Compound	Symmetry	System	Functional	Remark	Result	measured
orthorhombic ScPb₂TaO₆	Amm2, No. 38	-	hybrid DFT (HSE06)	-	calculated electronic band gap 4.0 eV	-
BiSb₃Te₆	-	nanosheet, +2% in-plane biaxial strain	DFT (PBEsol)	-	electron affinity 4.7 eV	-
cubic CdZnGa₄O₈	F4̄3m, No. 216	-	MACE-MPA-0+D3(BJ) (machine-learned potential)	-	cell volume per atom 11 Å³/atom	-
monoclinic Ni₃Sn₂Bi₂	C2/m, No. 12	-	DFT (PBEsol)	-	a 12.40 angstrom; cell length b 4.085 angstrom; c-axis length 5.452 angstrom; ρ 10.42 g cm⁻³; average nearest-neighbor distance ⟨dNN⟩ 2.626 angstrom; interaxial angle β in the conventional cell 106.5 deg	-
HfTiMo2S8	C2/m	-	DFT (PBE)	-	formation energy per atom -0.9 eV atom⁻¹	-
Au4PbBi	F-43m	-0.8% biaxial strain in the (001) plane	MACE-MPA-0 (machine-learned potential)	-	cell volume per atom 22 Å³/atom	-
trigonal Al₂InN₃	P3̄m1, No. 164	-	PET-OMat-S (machine-learned potential)	-	B0 200 GPa	-
Mg2Zn2TeSe3	R3m	-	PBE0	-	calculated smallest direct gap 2.182 eV	-
RbCoGe3O8	C2	-	DFT (r2SCAN)	-	largest local magnetic moment (spin contribution) 3.000 μB	-
trigonal Au₂CoAl	P3m1, No. 156	under an applied pressure of 2.5 GPa	SCAN	-	net spin moment 0.3 Bohr magnetons per atom	-
rhombohedral Ti₂Ni₂AlP	R3m, No. 160	-	DFT (PBE)	-	G_VRH 78.22 GPa; Hill-averaged Young's modulus 198.5 GPa; elastic stiffness c11 248.9 GPa; elastic stiffness c12 95.89 GPa; elastic stiffness c13 83.50 GPa	-
cubic Cu₄OS	P4̄3m, No. 215	-	PBE+U	-	harmonic mean of the directional hole effective masses 0.637 m0	-
Al3As2Sb	I-4m2	-	DFT (PBEsol)	-	lowest zone-center optical phonon frequency (negative if imaginary) 67.19 cm^-1	-
zinc-blende silicon carbide	-	+2% (001) biaxial strain, out-of-plane dimension fixed	GFN1-xTB (tight binding)	-	total energy per atom referenced to zero strain 12.76 meV per atom; mean biaxial stress (tension positive) 8.718 GPa	-
CuBiSCl2	Cmcm	-	r²SCAN+rVV10	-	calculated smallest direct gap 0.788 eV	optical gap = 1.25 eV (at an unstated temperature, by diffuse reflectance, on a polycrystalline sample)
grattarolaite (Fe₃PO₇)	-	+2.4% biaxial strain parallel to (0001)	DFT (PBE)	not the ground state	out-of-plane strain ε⊥ for the (0001) orientation -2.359 %	-
trigonal ordered Hg₀.₅Zn₀.₅S	P3m1, No. 156	-2% biaxial strain parallel to (0001)	DFT-LDA	-	cell volume per atom 21 Å³/atom	-
Sr2HfTiO6	Fm-3m	+2.4% biaxial strain in the (001) plane	mBJ	-	me* 1.05 m0	-
AuCuSn2	R3	-	PET-OMAD-S (machine-learned potential)	-	G_VRH 25.59 GPa; Hill-averaged Young's modulus 69.77 GPa; elastic stiffness c11 110.0 GPa; elastic stiffness c12 75.64 GPa; elastic stiffness c13 61.91 GPa; elastic stiffness c33 150.8 GPa	-
rhombohedral ZrNbO₄	R3̄m, No. 166	uniaxial [112̄0] strain of -1.5%	DFT (PBEsol)	-	c-axis length 17.40 angstrom; ρ 6.576 g cm⁻³; average nearest-neighbor distance ⟨dNN⟩ 2.146 angstrom; shortest Nb–neighbor distance in the first coordination shell 2.139 angstrom; maximum distance from Nb to its first-shell neighbors 2.159 angstrom; avg. transverse strain εT 0.636 %	-
tetragonal Ti₃Ta₂Ru₄Cu	P4mm, No. 99	-0.8% biaxial strain parallel to (001)	DFT (PBEsol)	-	calculated electronic band gap 0.0 eV	-
ZnGeCl₆	-	nanosheet	HSE06@PBE	-	electron affinity 4.7 eV	-
monoclinic Sn₂Sb₂O₇	P2₁/c, No. 14	-	HSE06@PBE	-	calculated electronic band gap 2.5 eV	-
monoclinic NbMoSe₄	Cm, No. 8	+1.5% strain along [100], no Poisson relaxation	r²SCAN+D3(BJ)	-	average nearest-neighbor distance ⟨dNN⟩ 2.547 angstrom; shortest Nb–neighbor distance in the first coordination shell 2.570 angstrom; maximum distance from Nb to its first-shell neighbors 2.595 angstrom	-